{"compound": "rhombohedral Mo3Co3Cu", "space_group": "R3m", "system": "at 16 GPa", "method": "SevenNet-0 (machine-learned potential)", "volume [Å³ per atom]": 12.4}
{"compound": "Pb2NbTaO6", "space_group": "P4/mmm", "system": "at 8 GPa", "method": "r²SCAN-L", "volume [Å³ per atom]": 13.0}
{"compound": "orthorhombic Cd3GeS3Te", "space_group": "Amm2", "system": "-3% biaxial strain in the (001) plane", "method": "HSE06 hybrid DFT", "volume [Å³ per atom]": 26.2}
{"compound": "trigonal Ni3Pd6Sn2Bi", "space_group": "P3m1", "method": "GGA-PBEsol", "volume [Å³ per atom]": 15.1}
{"compound": "orthorhombic LaSc2Si4", "space_group": "Immm", "system": "-1% biaxial strain in the (001) plane", "method": "GGA-PBEsol", "volume [Å³ per atom]": 18.8}
{"compound": "rhombohedral Bi3Se4", "space_group": "R-3m", "system": "-2% uniaxial strain along [0001]", "method": "rev-vdW-DF2", "volume [Å³ per atom]": 28.8, "measured": "unstrained Bi3Se4 (R-3m): volume 29.67 Å³/atom (diffraction)"}
{"compound": "monoclinic FeCoB2", "space_group": "P21/m", "system": "P21/m order with 60% unlike pairs", "method": "GGA-PBEsol", "volume [Å³ per atom]": 7.6}
{"compound": "rhombohedral Ca2Pd3As", "space_group": "R-3m", "method": "r2SCAN meta-GGA", "volume [Å³ per atom]": 18.8}
{"compound": "magnesium metasilicate post-perovskite", "method": "PET-OMat-S (machine-learned potential)", "volume [Å³ per atom]": 8.4, "measured": "MgSiO3 (Pbca): volume 10.41 Å³/atom (diffraction)"}
{"compound": "CsCl-type lanthanum antimonide", "space_group": "Pm-3m", "method": "MACE-MPA-0 (machine-learned potential)", "volume [Å³ per atom]": 31.4, "measured": "LaSb (Fm-3m): volume 34.17 Å³/atom (diffraction)"}
{"compound": "hexagonal Nb3GeO6", "space_group": "P6322", "method": "r2SCAN meta-GGA", "volume [Å³ per atom]": 13.2}
{"compound": "monoclinic TiVN2", "space_group": "C2/m", "system": "+1.5% uniaxial strain along [001]", "method": "GGA-PBEsol", "volume [Å³ per atom]": 9.0}
{"compound": "tetragonal Co2Al3", "space_group": "I4/mmm", "system": "at 1.5 GPa", "method": "PET-OMat-S (machine-learned potential)", "volume [Å³ per atom]": 12.3}
{"compound": "rhombohedral cadmium metagermanate", "space_group": "R-3c", "system": "at 10 GPa", "method": "rSCAN", "volume [Å³ per atom]": 10.0, "measured": "CdGeO3 (C2/c) at ambient pressure: volume 13.41 Å³/atom (diffraction)"}
{"compound": "monoclinic SbGa3S4Te2", "space_group": "Cm", "method": "HSE06 hybrid DFT", "volume [Å³ per atom]": 28.1}
{"compound": "ThCuPO", "space_group": "P4/nmm", "system": "-2% biaxial strain in the (110) plane", "method": "MACE-MPA-0 (machine-learned potential)", "volume [Å³ per atom]": 15.4}
{"compound": "cubic Mg2RuH6", "space_group": "Fm-3m", "method": "WC", "volume [Å³ per atom]": 7.9}
{"compound": "monoclinic MgCuAgZn6", "space_group": "Cm", "system": "+0.75% biaxial strain in the (010) plane", "method": "GGA-PBEsol", "volume [Å³ per atom]": 14.5}
{"compound": "tetragonal Cu3In2Sb", "space_group": "P4/mmm", "method": "DFT-LDA", "volume [Å³ per atom]": 16.7}
{"compound": "orthorhombic In3Ga5Sb5As3", "space_group": "Pmm2", "method": "MACE-MPA-0 (machine-learned potential)", "volume [Å³ per atom]": 29.7}
{"compound": "trigonal NbMn3Ga2C2", "space_group": "P3m1", "system": "spins ferromagnetic", "method": "GGA-PBEsol", "volume [Å³ per atom]": 11.6}
{"compound": "C10H2CuF12O4", "space_group": "P-1", "system": "at 4 GPa", "method": "optPBE-vdW", "volume [Å³ per atom]": 9.9, "measured": "C10H2CuF12O4 (P-1) at ambient pressure: volume 12.02 Å³/atom (100 K, diffraction)"}
{"compound": "orthorhombic ZrMo3S8", "space_group": "Imm2", "method": "rev-vdW-DF2", "volume [Å³ per atom]": 18.7}
{"compound": "Y2C3N6", "space_group": "C2/m", "system": "-1% uniaxial strain along [010]", "method": "GGA-PBEsol", "volume [Å³ per atom]": 12.4}